Calculated properties

With PBEsol, we obtain for Ba2SrTi3O9 (space group Cmmm) a ΔE_f of -3.24 eV per atom.

With PBE, we obtain for Ag6Cl5I (space group Cmmm) (remark: doubtful: it includes the strain energy of another functional's geometry) a ΔE_f of -0.39 eV per atom.

With WC, we obtain for Ge2Sb2S5 (space group Cm) a ΔE_f of -0.28 eV per atom.

Calculations on NiCaNa₂F₇ (space group Ima2, No. 46) with PBE+U yield a ΔE_f of -2.93 eV per atom.

Calculations on NbLi₂SbSe₆ (space group R-3, No. 148) with PBEsol yield a ΔE_f of -0.51 eV per atom.

Calculations on LuOCl (space group P4/nmm, No. 129) with PBE yield a ΔE_f of -3.10 eV per atom. When LuOCl (R-3m) is measured, the formation enthalpy is -976.9 kJ/mol (powder, average of published experimental values).

Calculations on Cu₂LuLaO₄ (space group C2/m, No. 12) with PBE yield a ΔE_f of -2.39 eV per atom.

With r2SCAN, we obtain for Ga₂ScYN₄ (space group Cm, No. 8) a ΔE_f of -1.06 eV per atom.

Calculations on Ta₂LiKO₆ (space group R3, No. 146) with r2SCAN yield a ΔE_f of -2.88 eV per atom.

Calculations on ordered Ge₀.₇₅Si₀.₂₅ (space group P-4m2, No. 115) with PBEsol yield a ΔE_f of 0.01 eV per atom.

Calculations on GeSiCSn (space group Pmm2, No. 25) with LDA (remark: doubtful: it includes the strain energy of another functional's geometry) yield a ΔE_f of 0.43 eV per atom.

With PBEsol, we obtain for Al₆InSb₅As₂ (space group Imm2, No. 44) a ΔE_f of -0.16 eV per atom.

Calculations on AlAg₂Li (space group Pm-3m, No. 221) with TPSS (remark: doubtful: it includes the strain energy of another functional's geometry) yield a ΔE_f of -0.16 eV per atom.

Calculations on Ru3CoNi8 (space group Pmmm) with PET-OMat-S (machine-learned potential) yield a ΔE_f of 0.15 eV per atom.

With LDA, we obtain for CdGe₄Se₂Te₃ (space group I4mm, No. 107) a ΔE_f of -0.14 eV per atom.

With PBEsol, we obtain for GaScO3 (space group Cm) a ΔE_f of -2.72 eV per atom.

Calculations on VTi₃Si₈ (space group Amm2, No. 38) with LDA yield a ΔE_f of -0.60 eV per atom.

With PET-OMat-S (machine-learned potential), we obtain for Zr₂HfN₃ (space group P-3m1, No. 164) a ΔE_f of -1.77 eV per atom.

With MACE-MPA-0 (machine-learned potential), we obtain for MgSnO₂ (space group P4/nmm, No. 129) (remark: doubtful: it relaxed to a cell whose proportions differ from the given one's by over 8%) a ΔE_f of -1.82 eV per atom.

Calculations on AuGaSi (space group F-43m) with RPBE yield a ΔE_f of 0.07 eV per atom.

With r2SCAN, we obtain for Ta₂CSi (space group Pmmn, No. 59) a ΔE_f of -0.34 eV per atom.

With optB88-vdW, we obtain for ordered Mg₀.₅Zn₀.₅O (space group P3m1, No. 156) (P3m1 chemical order, 33% hetero-pairs) a ΔE_f of -2.36 eV per atom.

With rSCAN, we obtain for CoMn₄Li₇O₁₂ (space group C2, No. 5) (remark: not the ground state; doubtful: it includes the strain energy of another functional's geometry) a ΔE_f of -2.18 eV per atom.

With MACE-MPA-0 (machine-learned potential), we obtain for CrS₂ (space group I-42d, No. 122) (remark: doubtful: it includes the strain energy of another functional's geometry) a ΔE_f of -0.35 eV per atom.